Relaxed structures from a DFT study of interstitial Pt in GeO2 (P3121)

They can include metastable forms and reference structures, such as a clean host or a free molecule. Learned potentials proposed many of the starting structures, and made any amorphous part.

A periodic cell (Ge24O48Pt), relaxed in r2SCAN with forces of up to 0.37 eV/Å left:
73
Lattice="-4.9875 -8.6387 0 -9.9751 0 0 0 0 -11.3487" pbc="T T T"
Ge -11.071 -1.909 -11.328
O -9.23 -4.683 -10.859
O -4.278 -4.656 -10.936
O -6.753 -0.363 -10.865
O -1.644 -0.303 -10.848
O -13.8 -7.283 -9.965
O -8.83 -7.335 -9.98
O -11.258 -2.985 -9.943
O -6.277 -2.964 -9.942
Ge -12.772 -8.629 -9.484
Ge -5.222 -4.3 -9.486
Ge -2.779 -0.024 -9.527
Ge -10.17 -4.265 -9.424
O -3.656 -1.518 -9.2
O -6.261 -5.647 -9.014
O -11.236 -5.576 -8.916
O -8.794 -1.315 -8.923
O -11.777 -8.21 -8.081
O -4.125 -4.003 -8.145
O -9.096 -3.948 -8.057
O -6.951 -8.205 -8.011
Ge -3.474 -2.431 -7.654
Ge -6.159 -6.679 -7.595
Ge -11.232 -6.643 -7.533
Ge -8.507 -2.364 -7.519
O -1.763 -2.587 -7.194
O -6.824 -2.543 -7.052
O -4.53 -7.029 -7.037
O -9.551 -6.963 -6.909
Pt -4.301 -0.345 -6.451
O -6.993 -5.884 -6.246
O -12.055 -5.983 -6.135
O -9.357 -1.745 -6.101
O -4.168 -2.306 -5.953
Ge -11.056 -1.931 -5.697
Ge -6.03 -1.719 -5.673
Ge -3.748 -6.294 -5.624
Ge -8.599 -6.104 -5.609
O -4.41 -4.731 -5.228
O -9.354 -4.59 -5.199
O -7.03 -0.296 -5.203
O -1.617 -0.319 -5.18
O -11.377 -2.961 -4.288
O -6.28 -2.785 -4.252
O -13.933 -7.268 -4.17
O -8.68 -7.14 -4.191
Ge -7.692 -8.574 -3.828
Ge -5.299 -4.179 -3.814
Ge -12.89 -8.622 -3.72
Ge -10.337 -4.273 -3.749
O -11.33 -5.65 -3.293
O -6.368 -5.47 -3.253
O -3.786 -1.212 -3.295
O -8.913 -1.324 -3.204
O -4.187 -3.874 -2.468
O -11.794 -8.272 -2.371
O -6.696 -8.195 -2.422
O -9.286 -3.962 -2.366
Ge -11.129 -6.716 -1.893
Ge -6.118 -6.613 -1.929
Ge -8.614 -2.415 -1.854
Ge -3.592 -2.312 -1.928
O -9.451 -6.945 -1.42
O -4.446 -6.888 -1.438
O -6.933 -2.66 -1.397
O -1.926 -2.551 -1.402
O -11.916 -6.022 -0.471
O -6.951 -6.012 -0.49
O -4.454 -1.639 -0.542
O -9.377 -1.738 -0.414
Ge -8.626 -6.253 -0.021
Ge -3.63 -6.228 -0.025
Ge -6.106 -1.927 -0.014

A periodic cell (Ge24O48Pt, charge +2), relaxed in r2SCAN with forces of up to 0.15 eV/Å left:
73
Lattice="-4.9875 -8.6387 0 -9.9751 0 0 0 0 -11.3487" pbc="T T T"
Ge -8.67 -6.193 -11.34
O -4.349 -4.652 -10.983
O -9.268 -4.608 -10.861
O -1.974 -0.394 -10.873
O -6.766 -0.265 -10.886
O -13.851 -7.241 -9.948
O -8.848 -7.223 -9.894
O -11.347 -2.904 -9.902
O -6.278 -2.851 -9.908
Ge -5.293 -4.255 -9.558
Ge -12.766 -8.547 -9.484
Ge -10.252 -4.215 -9.456
Ge -7.751 -8.501 -9.415
O -11.333 -5.522 -8.985
O -8.762 -1.277 -8.976
O -6.316 -5.54 -8.941
O -3.907 -0.985 -8.456
O -4.11 -3.985 -8.241
O -11.726 -8.164 -8.09
O -6.587 -8.188 -8.129
O -9.219 -3.909 -8.05
Ge -11.148 -6.578 -7.614
Ge -5.968 -6.626 -7.601
Ge -8.526 -2.352 -7.607
Ge -3.475 -2.547 -7.549
O -9.345 -6.681 -7.175
O -4.309 -6.875 -7.099
O -6.842 -2.624 -7.125
O -1.809 -2.643 -7.076
Pt -9.17 -8.623 -6.617
O -6.798 -5.963 -6.158
O -11.828 -5.979 -6.11
O -4.358 -1.927 -6.06
O -9.297 -1.723 -6.139
Ge -8.464 -6.062 -5.684
Ge -13.514 -6.246 -5.632
Ge -10.954 -1.977 -5.635
Ge -6.164 -2.024 -5.62
O -4.223 -4.687 -5.183
O -6.732 -0.436 -5.142
O -1.599 -0.415 -5.105
O -9.096 -4.621 -4.996
O -8.897 -7.623 -4.777
O -13.755 -7.325 -4.268
O -11.299 -3.062 -4.294
O -6.352 -3.085 -4.253
Ge -5.263 -4.385 -3.78
Ge -2.764 -0.104 -3.82
Ge -7.778 -0.05 -3.753
Ge -10.275 -4.346 -3.677
O -11.261 -5.749 -3.328
O -6.351 -5.703 -3.339
O -8.858 -1.36 -3.289
O -3.858 -1.384 -3.342
O -6.972 -8.204 -2.359
O -4.287 -3.992 -2.37
O -11.759 -8.329 -2.348
O -9.331 -3.949 -2.253
Ge -11.16 -6.747 -1.862
Ge -6.198 -6.693 -1.881
Ge -3.683 -2.409 -1.892
Ge -8.687 -2.363 -1.837
O -4.528 -6.992 -1.423
O -9.475 -6.917 -1.385
O -7.009 -2.604 -1.371
O -1.996 -2.605 -1.424
O -12.002 -5.991 -0.516
O -6.985 -5.996 -0.464
O -4.484 -1.686 -0.496
O -9.514 -1.615 -0.463
Ge -3.704 -6.238 -0.051
Ge -1.21 -1.909 -0.007
Ge -6.171 -1.849 -0.022

A periodic cell (Ge24O48Pt, charge +1, atomic moments summing to 0.9 μB), relaxed in r2SCAN with forces of up to 0.18 eV/Å left:
73
Lattice="-4.9875 -8.6387 0 -9.9751 0 0 0 0 -11.3487" pbc="T T T"
Ge -6.115 -1.918 -11.345
Ge -1.125 -1.925 -11.33
O -4.307 -4.669 -10.99
O -9.237 -4.678 -10.85
O -6.742 -0.348 -10.855
O -1.792 -0.371 -10.837
O -13.81 -7.27 -9.984
O -8.848 -7.327 -9.953
O -11.288 -2.961 -9.91
O -6.271 -2.963 -9.923
Ge -12.772 -8.602 -9.485
Ge -5.26 -4.348 -9.547
Ge -2.804 -0.001 -9.457
Ge -10.183 -4.253 -9.427
O -6.302 -5.655 -9.005
O -11.297 -5.527 -8.943
O -8.799 -1.29 -8.937
O -3.83 -1.308 -8.77
O -4.081 -4.141 -8.23
O -11.772 -8.169 -8.085
O -9.106 -3.937 -8.059
O -6.868 -8.216 -8.004
Ge -6.108 -6.68 -7.587
Ge -11.258 -6.582 -7.557
Ge -3.396 -2.656 -7.648
Ge -8.503 -2.351 -7.552
O -1.718 -2.721 -7.151
O -6.809 -2.515 -7.101
O -4.472 -6.993 -7.042
O -9.538 -6.812 -7.001
Pt -4.334 -0.182 -6.518
O -6.933 -5.912 -6.212
O -12.026 -5.938 -6.122
O -4.189 -2.17 -6.098
O -9.334 -1.738 -6.117
Ge -11.009 -1.981 -5.675
Ge -6.053 -1.71 -5.707
Ge -3.716 -6.265 -5.611
Ge -8.566 -6.077 -5.639
O -4.371 -4.685 -5.233
O -1.656 -0.397 -5.194
O -7.002 -0.279 -5.206
O -9.214 -4.573 -5.085
O -8.802 -7.422 -4.484
O -11.341 -2.998 -4.269
O -6.251 -2.768 -4.286
O -13.914 -7.259 -4.176
Ge -5.308 -4.178 -3.828
Ge -2.68 -0.003 -3.804
Ge -12.878 -8.618 -3.719
Ge -10.296 -4.289 -3.697
O -11.269 -5.696 -3.315
O -6.397 -5.475 -3.291
O -3.779 -1.262 -3.279
O -8.909 -1.321 -3.215
O -11.786 -8.29 -2.364
O -6.734 -8.152 -2.416
O -4.241 -3.899 -2.444
O -9.295 -3.945 -2.293
Ge -11.11 -6.737 -1.89
Ge -6.125 -6.574 -1.929
Ge -3.615 -2.354 -1.893
Ge -8.627 -2.381 -1.832
O -4.457 -6.898 -1.465
O -9.424 -6.941 -1.426
O -6.941 -2.623 -1.39
O -1.936 -2.586 -1.404
O -11.915 -6.016 -0.494
O -6.948 -6 -0.473
O -4.432 -1.691 -0.468
O -9.413 -1.693 -0.406
Ge -3.628 -6.237 -0.059
Ge -8.626 -6.251 -0.005

A periodic cell (Ge24O48Pt, charge +3, atomic moments summing to 1 μB), relaxed in r2SCAN with forces of up to 0.43 eV/Å left:
73
Lattice="-4.9875 -8.6387 0 -9.9751 0 0 0 0 -11.3487" pbc="T T T"
Ge -8.477 -6.241 -11.34
Ge -1.252 -2.044 -11.288
O -6.908 -0.585 -10.896
O -9.117 -4.706 -10.769
O -4.128 -4.736 -10.772
O -1.596 -0.432 -10.68
Ge -8.642 -0.645 -10.361
O -13.782 -7.521 -10.2
Pt -11.357 -7.433 -10.003
O -8.853 -7.418 -10.029
O -11.346 -3.232 -10.008
O -6.255 -3.096 -9.977
Ge -10.157 -4.375 -9.383
Ge -5.229 -4.413 -9.395
Ge -2.77 -0.045 -9.382
O -6.299 -5.739 -8.983
O -3.772 -1.439 -9.036
O -11.11 -5.819 -8.862
O -9.141 -1.456 -8.946
O -11.36 -8.307 -8.227
O -6.848 -8.251 -7.951
O -4.249 -4.009 -7.996
O -9.274 -3.998 -7.925
Ge -3.626 -2.42 -7.556
Ge -6.155 -6.698 -7.489
Ge -8.674 -2.391 -7.489
Ge -11.006 -6.861 -7.256
O -6.966 -2.533 -7.151
O -4.454 -6.908 -7.082
O -1.94 -2.588 -7.085
O -9.316 -6.873 -6.872
O -4.456 -1.654 -6.203
O -11.952 -5.966 -6.101
O -6.874 -5.879 -6.097
O -9.455 -1.642 -6.111
Ge -3.687 -6.171 -5.675
Ge -6.132 -1.872 -5.733
Ge -1.181 -1.845 -5.673
Ge -8.518 -6.089 -5.505
O -6.783 -0.269 -5.323
O -4.266 -4.588 -5.178
O -1.798 -0.259 -5.222
O -9.208 -4.535 -5.053
O -13.807 -7.235 -4.27
O -6.349 -2.876 -4.29
O -11.36 -2.867 -4.237
O -8.771 -7.167 -4.126
Ge -12.718 -8.544 -3.863
Ge -7.759 -8.57 -3.791
Ge -5.312 -4.222 -3.806
Ge -10.303 -4.166 -3.72
O -6.39 -5.529 -3.302
O -3.831 -1.261 -3.335
O -11.345 -5.486 -3.169
O -8.784 -1.185 -3.229
O -11.604 -8.254 -2.51
O -6.721 -8.263 -2.388
O -4.323 -3.883 -2.365
O -9.357 -3.803 -2.255
Ge -10.953 -6.715 -1.994
Ge -6.123 -6.667 -1.99
Ge -3.593 -2.336 -1.979
Ge -8.526 -2.315 -1.934
O -4.403 -6.882 -1.592
O -9.318 -6.889 -1.403
O -6.909 -2.668 -1.392
O -1.918 -2.595 -1.448
O -4.356 -1.652 -0.504
O -11.856 -6.34 -0.423
O -6.795 -6.082 -0.447
O -9.424 -1.63 -0.372
Ge -3.682 -6.243 -0.153
Ge -5.968 -2.093 -0.021

A periodic cell (Ge54O108Pt, charge +3, atomic moments summing to 0.9 μB), relaxed in r2SCAN with forces of up to 0.12 eV/Å left:
163
Lattice="7.4813 -4.3193 -11.3487 0 8.6387 -11.3487 7.4813 4.3193 11.3487" pbc="T T T"
O 8.045 2.657 -17.497
Ge 6.372 2.429 -17.003
O 5.722 3.988 -16.536
O 8.647 5.738 -15.659
O 3.712 5.662 -15.6
O 6.282 1.447 -15.521
Ge 9.707 4.416 -15.156
Ge 7.184 0.013 -15.129
Ge 4.726 4.305 -15.113
O 8.673 3.046 -14.692
O 6.151 7.337 -14.597
O 11.164 7.298 -14.642
O 8.298 0.415 -13.657
O 5.786 4.655 -13.734
O 10.699 4.707 -13.729
Ge 8.857 2.15 -13.204
Ge 6.438 6.202 -13.242
Ge 11.387 6.256 -13.228
O 8.126 6.055 -12.798
O 5.566 1.648 -12.675
O 3.1 6.015 -12.745
Ge 8.747 -0.881 -12.313
O 7.975 2.794 -11.843
O 5.62 6.9 -11.84
O 10.584 6.954 -11.818
Ge 6.331 2.432 -11.29
Ge 11.373 2.424 -11.318
Ge 3.989 6.533 -11.328
Ge 8.911 6.708 -11.339
O 8.042 0.019 -11.007
O 8.248 8.274 -10.873
O 13.235 8.277 -10.86
O 5.681 4.002 -10.83
O 10.712 3.976 -10.838
O 3.46 8.135 -10.705
O 11.146 1.34 -9.943
O 3.68 5.607 -9.874
O 8.666 5.652 -9.948
O 13.674 5.658 -9.925
O 6.143 1.468 -9.808
Ge 7.177 0.076 -9.473
Ge 7.236 8.592 -9.462
Ge 12.208 8.608 -9.459
Ge 4.732 4.282 -9.364
Ge 9.713 4.336 -9.423
Ge 2.301 8.59 -9.35
O 6.242 -1.353 -9.059
O 6.193 7.252 -8.994
O 11.192 7.268 -8.956
O 3.684 2.953 -8.909
O 8.652 3.018 -8.918
O 1.155 7.352 -8.945
O 8.273 0.343 -8.116
O 13.237 8.998 -8.073
O 5.745 4.657 -7.97
O 10.725 4.674 -8.019
O 3.267 9.029 -7.962
O 8.194 8.977 -8.034
Ge 6.367 -2.38 -7.623
Ge 8.894 1.902 -7.577
Ge 3.84 1.872 -7.534
Ge 11.371 6.237 -7.533
Ge 1.348 6.253 -7.547
Ge 6.39 6.251 -7.548
O 8.065 -2.602 -7.175
O 10.555 1.685 -7.06
O 3.043 6.088 -7.1
O 8.053 6.009 -7.043
O 13.037 5.977 -7.01
O 5.493 1.615 -6.93
O 5.56 -1.691 -6.209
O 10.529 -1.602 -6.187
O 5.551 7.01 -6.187
O 8.057 2.478 -6.104
O 3.044 2.598 -6.14
O 13.041 2.637 -6.132
O 10.556 6.962 -6.144
Ge 8.856 -1.908 -5.76
Ge 3.895 -1.992 -5.707
Ge 1.368 2.386 -5.657
Ge 11.361 2.404 -5.658
Ge 6.37 2.496 -5.71
Ge 8.883 6.732 -5.658
Ge 3.865 6.839 -5.73
O 8.145 -0.339 -5.273
O 3.282 -0.398 -5.226
O 10.732 3.977 -5.187
O 5.938 4.096 -5.181
O 8.245 8.301 -5.183
O 3.219 8.391 -5.223
O 0.81 3.963 -5.085
O 1.219 1.316 -4.256
O 11.162 1.339 -4.257
O 3.706 5.776 -4.312
O 8.693 5.69 -4.24
O 6.206 9.991 -4.234
O 6.12 1.355 -4.113
Ge 2.237 -0.053 -3.856
Ge 4.84 4.54 -3.853
Ge 7.297 -0.095 -3.776
Ge 12.196 -0.012 -3.8
Ge 9.738 4.357 -3.78
Ge 7.244 8.648 -3.772
O 3.921 3.047 -3.547
O 8.693 2.999 -3.332
O 13.541 3.098 -3.28
O 6.214 7.31 -3.272
O 11.197 7.286 -3.247
O 8.706 11.664 -3.188
Ge 4.722 1.649 -2.917
O 3.475 0.433 -2.603
O 8.195 0.402 -2.371
O 13.216 0.371 -2.4
O 5.764 4.736 -2.375
O 10.737 4.664 -2.356
O 8.265 8.987 -2.366
Ge 8.896 1.964 -1.926
Ge 13.723 1.968 -1.918
Ge 11.375 6.223 -1.845
Ge 6.424 6.293 -1.843
Ge 8.881 10.535 -1.834
O 0.488 1.976 -1.533
O 10.515 1.654 -1.362
O 3.009 6.078 -1.368
O 5.582 10.332 -1.403
O 8.08 6.009 -1.347
O 5.224 1.63 -1.194
O 2.983 3.195 -0.841
O 7.945 2.664 -0.611
O 12.969 2.648 -0.487
O 5.562 6.963 -0.458
O 10.574 6.924 -0.435
O 8.077 11.249 -0.44
Pt 3.283 1.33 -0.256
Ge 6.362 2.4 0.049
Ge 11.318 2.374 0.045
Ge 6.383 11.022 0.015
Ge 8.897 6.706 0.056
O 10.648 3.933 0.495
O 5.731 3.962 0.496
O 8.26 8.281 0.518
O 1.797 1.339 0.954
O 6.169 1.276 1.379
O 11.157 1.309 1.437
O 8.678 5.667 1.471
Ge 9.678 4.295 1.925
Ge 4.729 4.355 1.905
Ge 7.219 8.633 1.901
O 3.74 2.97 2.36
O 8.638 2.953 2.393
O 6.171 7.309 2.388
O 10.737 4.619 3.308
O 5.732 4.696 3.311
O 8.225 9.005 3.315
Ge 8.854 1.895 3.798
Ge 3.921 1.984 3.811
Ge 6.356 6.267 3.798
O 10.533 1.633 4.264
O 5.577 1.704 4.302
O 8.031 6.031 4.294
O 8.083 2.618 5.22
Ge 6.404 2.394 5.704
O 5.75 3.963 6.162

A periodic cell (Ge54O108Pt, charge +3, atomic moments summing to 1 μB), relaxed in r2SCAN with forces of up to 0.10 eV/Å left:
163
Lattice="7.4813 -4.3193 -11.3487 0 8.6387 -11.3487 7.4813 4.3193 11.3487" pbc="T T T"
O 8.031 5.957 -18.372
O 8.161 2.644 -17.436
Ge 6.506 2.442 -16.887
O 5.797 3.994 -16.471
O 3.659 5.644 -15.599
O 8.687 5.644 -15.593
O 6.26 1.388 -15.496
Ge 9.745 4.319 -15.159
Ge 7.218 -0.025 -15.078
Ge 4.706 4.321 -15.119
O 6.123 7.336 -14.683
O 8.669 3.047 -14.541
O 11.106 7.404 -14.546
O 10.8 4.655 -13.771
O 5.698 4.668 -13.694
O 8.184 0.366 -13.623
Ge 8.931 1.888 -13.269
Ge 11.469 6.21 -13.328
Ge 6.309 6.264 -13.312
O 8.035 6.022 -12.913
O 5.561 1.688 -12.795
O 3.145 6.001 -12.745
O 10.57 6.602 -11.76
O 5.633 6.895 -11.808
O 8.024 2.624 -11.74
Ge 8.762 6.684 -11.487
Ge 6.202 2.235 -11.281
Ge 3.944 6.684 -11.322
O 10.55 3.694 -10.9
O 8.285 -0.412 -10.786
O 3.299 8.235 -10.816
O 8.368 8.199 -10.761
O 13.281 8.195 -10.811
O 5.907 3.856 -10.684
Ge 8.806 3.624 -10.394
O 8.636 5.383 -10.213
O 6.094 1.107 -9.965
Pt 11.085 5.488 -10.011
O 13.585 5.514 -10.018
O 3.74 5.588 -9.954
O 8.696 -3.053 -9.929
O 11.202 1.219 -9.923
Ge 7.203 -0.16 -9.417
Ge 4.747 4.282 -9.372
Ge 2.259 8.581 -9.429
Ge 7.248 8.6 -9.415
Ge 12.286 8.609 -9.422
O 6.167 -1.496 -8.953
O 8.351 2.815 -8.966
O 3.701 2.934 -8.968
O 6.247 7.218 -8.991
O 1.196 7.253 -8.951
O 11.345 7.131 -8.885
O 11.077 4.651 -8.228
O 8.159 0.251 -7.985
O 5.747 4.653 -7.976
O 3.248 8.922 -8.005
O 8.245 8.962 -8.014
O 13.17 8.924 -7.948
Ge 6.352 -2.457 -7.479
Ge 8.773 1.833 -7.529
Ge 3.848 1.887 -7.54
Ge 1.405 6.225 -7.529
Ge 6.388 6.229 -7.527
Ge 11.471 6.102 -7.286
O 10.48 1.729 -7.152
O 5.535 1.701 -7.071
O 3.081 5.947 -7.065
O 8.08 6.025 -7.081
O 13.165 6.017 -6.914
O 8.009 2.623 -6.162
O 12.99 2.63 -6.189
O 5.531 -1.706 -6.12
O 10.534 -1.729 -6.126
O 3.043 2.617 -6.149
O 5.564 6.941 -6.143
O 10.535 6.95 -6.093
Ge 8.853 -1.934 -5.652
Ge 6.328 2.407 -5.662
Ge 11.31 2.39 -5.733
Ge 3.89 6.67 -5.668
Ge 3.848 -1.926 -5.65
Ge 1.376 2.381 -5.636
Ge 8.831 6.717 -5.644
O 10.686 3.985 -5.276
O 3.226 -0.355 -5.171
O 8.232 -0.36 -5.17
O 5.727 3.982 -5.159
O 3.252 8.248 -5.204
O 8.232 8.299 -5.176
O 0.759 3.955 -5.121
O 6.161 1.353 -4.258
O 11.125 1.359 -4.307
O 8.648 5.643 -4.255
O 1.182 1.334 -4.229
O 3.685 5.669 -4.222
O 6.167 9.99 -4.208
Ge 2.234 0.006 -3.754
Ge 7.202 0.021 -3.786
Ge 12.185 0.063 -3.766
Ge 9.703 4.301 -3.825
Ge 7.244 8.671 -3.758
Ge 4.729 4.326 -3.745
O 3.686 3.002 -3.251
O 8.691 2.954 -3.325
O 6.216 7.324 -3.278
O 11.156 7.29 -3.313
O 8.688 11.623 -3.252
O 13.645 2.988 -3.231
O 8.205 0.345 -2.36
O 3.258 0.352 -2.357
O 10.749 4.641 -2.437
O 8.275 8.993 -2.358
O 13.185 0.374 -2.345
O 5.738 4.705 -2.336
Ge 3.902 1.915 -1.874
Ge 8.878 1.915 -1.908
Ge 6.458 6.249 -1.91
Ge 11.337 6.214 -1.935
Ge 8.953 10.546 -1.886
Ge 13.861 1.918 -1.838
O 10.547 1.639 -1.411
O 0.577 1.687 -1.371
O 5.581 1.672 -1.403
O 3.07 5.912 -1.362
O 8.112 6.007 -1.384
O 5.621 10.319 -1.401
O 3.094 2.6 -0.457
O 8.08 2.597 -0.487
O 10.605 6.878 -0.469
O 5.607 6.966 -0.498
O 13.031 2.571 -0.42
O 8.147 11.194 -0.434
Ge 1.429 2.339 0.035
Ge 11.346 2.307 0.019
Ge 6.408 2.35 -0.001
Ge 4.018 6.493 0.002
Ge 8.923 6.675 0.039
Ge 6.475 10.987 -0.004
O 5.767 3.904 0.535
O 10.717 3.862 0.529
O 8.279 8.245 0.532
O 11.135 1.16 1.368
O 6.22 1.263 1.382
O 8.7 5.614 1.426
Ge 9.707 4.257 1.924
Ge 7.239 8.554 1.922
Ge 4.763 4.196 1.957
O 3.691 2.892 2.42
O 8.649 2.938 2.407
O 6.193 7.217 2.36
O 10.719 4.633 3.322
O 8.171 9.002 3.345
O 5.733 4.621 3.363
Ge 3.871 1.852 3.842
Ge 8.844 1.908 3.831
Ge 6.364 6.203 3.806
O 5.55 1.656 4.325
O 10.525 1.677 4.298
O 8.035 6.015 4.307
O 8.029 2.611 5.23
Ge 6.352 2.392 5.716
O 5.709 3.958 6.201

A periodic cell (Ge24O48Pt, charge +2), relaxed in r2SCAN with forces of up to 0.25 eV/Å left:
73
Lattice="-4.9875 -8.6387 0 -9.9751 0 0 0 0 -11.3487" pbc="T T T"
Ge -4.012 -6.169 -11.31
Ge -1.201 -1.837 -11.342
Ge -8.7 -6.09 -11.14
O -4.491 -4.536 -10.905
O -1.857 -0.25 -10.93
O -6.832 -0.168 -10.941
O -9.358 -4.518 -10.804
O -13.955 -7.225 -9.895
O -11.35 -2.809 -9.877
O -6.359 -2.74 -9.871
O -8.763 -7.179 -9.782
Ge -12.794 -8.489 -9.472
Ge -7.711 -8.549 -9.422
Ge -10.306 -4.122 -9.352
Ge -5.331 -4.093 -9.404
O -6.283 -5.521 -8.988
O -11.322 -5.488 -8.915
O -8.748 -1.243 -8.948
O -3.736 -1.246 -8.898
O -11.708 -8.161 -8.125
O -6.609 -8.211 -8.086
O -9.133 -3.877 -8.053
O -4.21 -3.862 -8.065
Ge -5.934 -6.643 -7.667
Ge -11.065 -6.619 -7.586
Ge -8.386 -2.337 -7.615
Ge -3.479 -2.346 -7.547
O -9.36 -6.868 -7.213
O -4.277 -6.892 -7.138
O -1.801 -2.718 -7.124
O -6.701 -2.546 -7.145
O -6.76 -5.987 -6.235
O -11.796 -6.046 -6.078
O -9.191 -1.851 -6.108
O -4.242 -1.664 -6.08
Ge -8.439 -6.242 -5.874
Ge -13.498 -6.265 -5.669
Ge -10.848 -2.234 -5.703
Ge -5.952 -1.937 -5.657
O -9.06 -4.809 -5.087
O -4.14 -4.706 -5.14
O -1.404 -0.64 -5.11
O -6.623 -0.398 -5.099
O -8.624 -7.617 -4.687
O -13.729 -7.343 -4.28
O -11.249 -3.313 -4.344
O -6.255 -3.04 -4.315
Ge -2.743 -0.43 -4.058
Ge -5.239 -4.379 -3.804
Ge -7.82 -0.132 -3.833
Ge -10.121 -4.502 -3.715
O -6.328 -5.719 -3.414
O -3.815 -1.633 -3.411
O -8.874 -1.465 -3.363
O -10.861 -6.094 -3.173
Pt -9.112 -7.132 -2.827
O -7.34 -8.126 -2.472
O -12.002 -8.435 -2.26
O -4.339 -4.079 -2.301
O -9.301 -4.005 -2.249
Ge -6.349 -6.673 -1.944
Ge -8.687 -2.392 -1.859
Ge -3.711 -2.499 -1.836
Ge -11.49 -6.916 -1.593
O -2.013 -2.568 -1.39
O -4.752 -7.046 -1.32
O -7.021 -2.608 -1.345
O -9.786 -6.979 -0.964
O -7.149 -5.899 -0.578
O -12.338 -5.849 -0.551
O -4.545 -1.6 -0.569
O -9.515 -1.6 -0.52
Ge -6.212 -1.787 -0.011

A periodic cell (Ge24O48Pt, charge +1, atomic moments summing to 0.9 μB), relaxed in r2SCAN:
73
Lattice="-4.9875 -8.6387 0 -9.9751 0 0 0 0 -11.3487" pbc="T T T"
Ge -3.625 -6.278 -11.31
Ge -8.498 -6.089 -11.318
Ge -11.007 -1.965 -11.328
O -4.272 -4.711 -10.859
O -9.148 -4.584 -10.755
O -6.803 -0.41 -10.833
O -1.647 -0.39 -10.835
O -8.809 -7.404 -10.143
O -6.329 -3.006 -9.953
O -13.808 -7.334 -9.919
O -11.304 -3.021 -9.947
Ge -5.28 -4.33 -9.462
Ge -2.726 -0.026 -9.48
Ge -10.262 -4.321 -9.389
Ge -7.801 -0.042 -9.417
O -11.259 -5.711 -8.996
O -6.351 -5.649 -8.982
O -3.805 -1.331 -9.008
O -8.849 -1.368 -8.934
O -4.266 -3.952 -8.07
O -11.753 -8.313 -8.034
O -6.796 -8.248 -8.047
O -9.285 -3.973 -7.968
Ge -11.107 -6.745 -7.565
Ge -6.142 -6.688 -7.562
Ge -3.635 -2.382 -7.587
Ge -8.627 -2.404 -7.519
O -9.426 -6.955 -7.083
O -4.462 -6.947 -7.117
O -6.947 -2.638 -7.056
O -1.958 -2.613 -7.097
O -11.929 -6.02 -6.183
O -4.444 -1.675 -6.183
O -6.952 -6.016 -6.146
O -9.439 -1.684 -6.126
Ge -8.63 -6.255 -5.668
Ge -3.637 -6.24 -5.726
Ge -6.116 -1.906 -5.682
Ge -1.151 -1.915 -5.692
O -4.288 -4.666 -5.287
O -9.252 -4.676 -5.194
O -1.804 -0.353 -5.213
O -6.751 -0.336 -5.202
O -13.817 -7.269 -4.301
O -11.308 -2.94 -4.26
O -6.263 -2.94 -4.253
O -8.821 -7.309 -4.249
Ge -5.254 -4.321 -3.856
Ge -12.761 -8.59 -3.816
Ge -7.745 -8.623 -3.786
Ge -10.233 -4.256 -3.794
O -6.3 -5.624 -3.311
O -11.332 -5.541 -3.304
O -8.791 -1.286 -3.291
O -3.8 -1.312 -3.181
O -4.126 -4.078 -2.502
O -11.74 -8.175 -2.423
O -6.701 -8.247 -2.408
O -9.194 -3.93 -2.401
Ge -3.449 -2.572 -1.959
Ge -6.046 -6.685 -1.928
Ge -11.184 -6.587 -1.913
Ge -8.558 -2.362 -1.916
O -6.87 -2.605 -1.459
O -4.392 -6.955 -1.407
O -9.432 -6.697 -1.419
O -1.793 -2.688 -1.421
Pt -4.332 -0.06 -0.921
O -6.849 -5.961 -0.512
O -9.339 -1.719 -0.465
O -11.924 -5.985 -0.442
O -4.336 -2.059 -0.445
Ge -6.125 -1.957 -0.002

A periodic cell (Ge24O48Pt, charge +1, atomic moments summing to 0.9 μB), relaxed in r2SCAN:
73
Lattice="-4.9875 -8.6387 0 -9.9751 0 0 0 0 -11.3487" pbc="T T T"
Ge -8.586 -6.317 -11.328
O -4.254 -4.635 -10.867
O -1.621 -0.39 -10.884
O -6.874 -0.34 -10.927
O -9.186 -4.747 -10.817
O -13.92 -7.265 -10.001
O -8.737 -7.432 -9.937
O -11.227 -2.998 -9.934
O -6.296 -2.957 -9.928
Ge -12.917 -8.616 -9.544
Ge -5.268 -4.315 -9.461
Ge -2.569 -0.023 -9.468
Ge -10.18 -4.316 -9.43
O -6.322 -5.629 -8.951
O -8.872 -1.333 -8.963
O -11.28 -5.607 -8.942
O -3.548 -1.467 -8.934
Pt -5.34 -0.555 -8.503
O -6.661 -8.273 -8.018
O -12.004 -8.111 -8.033
O -9.15 -3.956 -8.037
O -4.233 -4.021 -8.044
Ge -8.571 -2.368 -7.554
Ge -6.093 -6.67 -7.539
Ge -11.15 -6.587 -7.495
Ge -3.484 -2.554 -7.462
O -9.47 -6.899 -7.052
O -4.42 -6.891 -7.06
O -6.849 -2.473 -7.136
O -1.812 -2.738 -7.009
O -11.942 -5.952 -6.074
O -6.938 -6.009 -6.142
O -4.333 -1.797 -6.098
O -9.353 -1.699 -6.123
Ge -8.606 -6.25 -5.637
Ge -3.643 -6.246 -5.613
Ge -11.016 -1.956 -5.604
Ge -6.047 -1.929 -5.639
O -9.249 -4.689 -5.153
O -1.749 -0.401 -5.19
O -6.649 -0.346 -5.163
O -4.262 -4.678 -5.126
O -13.795 -7.365 -4.268
O -8.79 -7.34 -4.265
O -6.341 -3.014 -4.287
O -11.25 -2.983 -4.195
Ge -7.719 -0.022 -3.782
Ge -2.759 -0.035 -3.782
Ge -10.243 -4.352 -3.732
Ge -5.29 -4.317 -3.733
O -11.296 -5.676 -3.255
O -6.343 -5.65 -3.28
O -8.744 -1.38 -3.325
O -3.812 -1.352 -3.277
O -11.735 -8.301 -2.355
O -6.726 -8.311 -2.386
O -9.214 -4.003 -2.341
O -4.295 -3.941 -2.325
Ge -11.105 -6.736 -1.856
Ge -6.117 -6.735 -1.904
Ge -8.556 -2.429 -1.919
Ge -3.637 -2.379 -1.85
O -4.42 -6.898 -1.465
O -9.432 -6.99 -1.369
O -6.886 -2.652 -1.408
O -1.964 -2.665 -1.377
O -6.908 -6.097 -0.455
O -9.372 -1.745 -0.507
O -4.447 -1.643 -0.452
O -11.919 -6.04 -0.447
Ge -3.648 -6.201 -0.045
Ge -11.039 -1.992 -0.025
Ge -6.131 -1.904 -0.002
